Computed values

## ordered Mg0.5Zn0.5Se in R3m, uniaxially strained by +1.5% along [0001]
DFT-PBEsol results
volume per atom: 24.4 Å3/atom

## ordered W0.75Mo0.25 in P-1
PET-OMAD-S (machine-learned potential) results
volume per atom: 15.6 Å3/atom

## Cd4SSe2Te in Pm, +2.25% equibiaxial strain in (010)
DFT-PBEsol results
volume per atom: 29.2 Å3/atom

## In2Ga2SbAs3 in R3m
PET-OMat-S (machine-learned potential) results
volume per atom: 28.4 Å3/atom

## ordered Hf0.25Zr0.75O2 in P4/mmm, at a pressure of 7.5 GPa
SevenNet-0 (machine-learned potential) results
volume per atom: 10.9 Å3/atom

## LaGe3 in Pm-3m
DFT-r2SCAN results
volume per atom: 21.9 Å3/atom

## ZrWN2 in P-6m2, uniaxially strained by +1% along [0001]
DFT-PBEsol results
volume per atom: 10.8 Å3/atom

## CoNiGeSi in P21, -1.5% equibiaxial strain in (100)
DFT-PBEsol results
volume per atom: 11.4 Å3/atom

## SnPb5Si2 in P3m1
PW91 results
volume per atom: 36.0 Å3/atom

## MoSSe in P-3m1
PBE+D3(BJ) results
volume per atom: 18.5 Å3/atom

## chalcopyrite CuGaSe2
r2SCAN+D4 results
volume per atom: 21.5 Å3/atom
experiment: volume = 21.76 Å³/atom (293 K, diffraction)

## Mo2TiSe6 in P-3m1
rev-vdW-DF2 results
volume per atom: 20.5 Å3/atom

## orthorhombic GeS in Pnma
r2SCAN+rVV10 results
volume per atom: 21.1 Å3/atom
experiment: volume = 20.48 Å³/atom (diffraction)

## AuBeSb in P63mc
PET-MAD-S 1.6 (machine-learned potential) results
volume per atom: 20.5 Å3/atom

## WCrN2 in P-3m1
DFT-PBE results
volume per atom: 9.3 Å3/atom

## B6P in R-3m
WC results
volume per atom: 8.9 Å3/atom

## NbRh2 in P6422, at a pressure of 4.5 GPa
DFT-PBE results
volume per atom: 15.2 Å3/atom

## SiO2 in Ima2
rigid-ion Morse (force field) results
remark: doubtful: it relaxed to a cell whose proportions differ from the given one's by over 8%
volume per atom: 19.0 Å3/atom
experiment: SiO2 (P3121): volume = 12.56 Å³/atom (diffraction)

## NiSe in P42/mmc
DFT (LDA) results
volume per atom: 17.7 Å3/atom
experiment: NiSe (P63/mmc): volume = 15.55 Å³/atom (diffraction)

## GeInSbSe4 in I-4m2
PET-OMat-S (machine-learned potential) results
volume per atom: 26.4 Å3/atom

## Cd2HgS2Te in P3m1
PBE+D3(BJ) results
volume per atom: 28.3 Å3/atom

## AuCuSn8 in C222, uniaxially strained by -2% along [100]
MACE-MPA-0 (machine-learned potential) results
volume per atom: 25.3 Å3/atom

## Cu8O3S in P-42m, uniaxially strained by +1% along [110]
MACE-MPA-0+D3(BJ) (machine-learned potential) results
remark: doubtful: it relaxed to a cell whose proportions differ from the given one's by over 8%
volume per atom: 13.9 Å3/atom

## MgScAlO4 in R3m, +1% equibiaxial strain in (0001)
rigid-ion Morse (force field) results
volume per atom: 10.9 Å3/atom

## wurtzite GaAs in P63mc
WC results
volume per atom: 23.0 Å3/atom
experiment: GaAs (F-43m): volume = 22.59 Å³/atom (diffraction)

## TaReMo2P4 in Pmm2
MACE-MPA-0 (machine-learned potential) results
volume per atom: 14.2 Å3/atom

## Fe5Co4Ni in Cmmm, +2.4% equibiaxial strain in (001)
PET-OMat-S (machine-learned potential) results
volume per atom: 11.6 Å3/atom

## Na2TaNbO6 in P4/mmm, at 12 GPa
rSCAN results
volume per atom: 11.8 Å3/atom

## In3As2Sb in I-4m2
DFT-PBEsol results
volume per atom: 30.1 Å3/atom

## CuAu-ordered Al0.5Ga0.5As in P-4m2, uniaxially strained by +0.5% along [100]
DFT-r2SCAN results
volume per atom: 22.9 Å3/atom

## ordered Sc0.25Al0.75N in Cc
DFT-PBE results
volume per atom: 11.6 Å3/atom

## ordered Si0.5Ge0.25Sn0.25 in P-4m2, -0.75% equibiaxial strain in (001)
DFT (LDA) results
volume per atom: 23.6 Å3/atom